DFT results

CuAlSiSe4 (space group Aem2) | LDA | density of states within about 0.4 eV of the Fermi energy: 0.202 states/eV per atom
PbSi3C4 (space group Cm) | PBEsol | average distance from the Pb site to its 4 nearest neighbors: 2.166 Å
GaAlN2 (space group P3m1), +2.4% biaxial strain in the (0001) plane | PBE | unit-cell parameter a: 3.248 Å | lattice constant c: 15.24 Å | crystal density: 4.462 g/cm3 | mean distance to the closest neighbouring atom: 1.941 Å | shortest Ga–neighbor distance in the first coordination shell: 1.976 Å | longest Ga bond length in the first coordination shell: 1.993 Å
GaB2AsSb2 (space group P3m1) | PBE | atomic volume: 20.2 Å3/atom
orthorhombic CuSe, -0.8% biaxial strain in the (001) plane | PBEsol | unit-cell parameter a: 3.832 Å | lattice constant b: 6.952 Å | lattice constant c: 16.89 Å | crystal density: 6.312 g/cm3 | mean distance to the closest neighbouring atom: 2.325 Å | shortest Se–neighbor distance in the first coordination shell: 2.252 Å [experimental value: unstrained CuSe (klockmannite, P63/mmc): density 5.99 g/cm³ (natural mineral)]
Ga3Al2InN3P3 (space group P31m), +3% biaxial strain in the (11-20) plane | PBEsol | calculated electronic band gap: 0.00 eV
NbMn3Ag2C (space group Fd-3m) | PBE | atomic volume: 14.5 Å3/atom
LiYAuP2 (space group Pmmm) | PBEsol | atomic volume: 16.7 Å3/atom
B3 AlSb, -2% uniaxial strain along [111] | WC | calculated electronic band gap: 0.88 eV [experimental value: unstrained AlSb (sphalerite, F-43m): band gap 1.6 eV (298 K)]
cubic PdSe2, -1% biaxial strain in the (111) plane | MACE-MPA-0 (machine-learned potential) | energy relative to the unstrained structure: 1.346 meV atom⁻¹ | average of the two in-plane principal stresses (tension taken as positive): -1.074 GPa
omega-phase Zr | SCAN | density of states within about 0.2 eV of the Fermi energy: 0.928 states/eV per atom | ⟨vF⟩: 3.401 10⁵ m/s
Rb2Ni3SnF12 (space group R-3m) | r2SCAN | total magnetic moment per atom: 0.11 Bohr magnetons per atom
wurtzite GaP (space group P6_3mc), +1.6% uniaxial strain along [11-20] | GFN1-xTB (tight binding) | atomic volume: 22.7 Å3/atom [experimental value: unstrained GaP (F-43m): volume 20.24 Å³/atom (diffraction)]
AlTaO4 (space group Pbcn), -1% uniaxial strain along [010] | PBE (remark: doubtful) | me*: 1.13 m0
SnSi2Ge3 (space group I-4m2), +1.5% biaxial strain in the (001) plane, other dimensions held | LDA | energy relative to the unstrained structure: 5.287 meV atom⁻¹ | average of the two in-plane principal stresses (tension taken as positive): 2.402 GPa
Na2Cd3Te4 (space group P-43m) | LDA | me*: 0.09 m0
SnGeSiSe6 (space group P2), -0.8% biaxial strain in the (100) plane | HSE06@PBE | calculated electronic band gap: 1.06 eV
ZrTiO4 (space group Pc), -3.6% biaxial strain in the (010) plane | HSE06 | calculated direct band gap: 4.460 eV [experimental value: unstrained ZrTiO4 (alloy, Pbcn): band gap 3.65 eV (diffuse reflectance at room temperature)]
Hf2TiS6 (space group P-3m1) | PBE+D3(BJ) | unit-cell parameter a: 3.530 Å | lattice constant c: 17.03 Å | crystal density: 5.395 g/cm3 | mean distance to the closest neighbouring atom: 2.497 Å
rhombohedral MoS2 | HSE06 | calculated electronic band gap: 1.33 eV
SnSi5 (space group Imm2), at 2 GPa | r2SCAN | calculated direct band gap: 0.726 eV
B2 NaI | r2SCAN | me*: 0.27 m0
As2STe2 (space group R3m) | LDA | E_f: -0.06 eV per atom
Pb2SnHfO6 (space group P4/mmm) | optB88-vdW (remark: doubtful) | hole conductivity effective mass (directional harmonic mean): 1.605 m0
V2Ni (space group Fm-3m) | LDA | density of states within about 0.2 eV of the Fermi energy: 1.751 states/eV per atom | ⟨vF⟩: 2.548 10⁵ m/s
Cr3FeSi4 (space group R3) | PBE (remark: doubtful) | total magnetic moment per atom: 0.35 Bohr magnetons per atom
LiHg5O3F5 (space group R3m) | vdW-DF2 | calculated electronic band gap: 0.00 eV
SnO (space group Pmn2_1) | optB88-vdW | atomic volume: 20.3 Å3/atom [experimental value: SnO (P4/nmm): volume 17.46 Å³/atom (diffraction)]
NaLaHf2O6 (space group P4/mmm) | SevenNet-0 (machine-learned potential) | minimum optical phonon frequency ω_min at the Γ point (imaginary modes negative): -64.95 1/cm
Pb2Si3C2Ge3 (space group R3m), on the lattice of Sn2Si3C2Ge3 | LDA | density of states within about 0.2 eV of the Fermi energy: 0.195 states/eV per atom
SnSi4C5 (space group P3m1), +3% uniaxial strain along [1-100] | SevenNet-l3i5 (machine-learned potential) | energy relative to the unstrained structure: 9.477 meV atom⁻¹ | uniaxial stress (tension positive): 8.821 GPa
Pb2ZrTiO6 (space group Pmm2), +1.2% biaxial strain in the (010) plane | LDA | atomic volume: 13.4 Å3/atom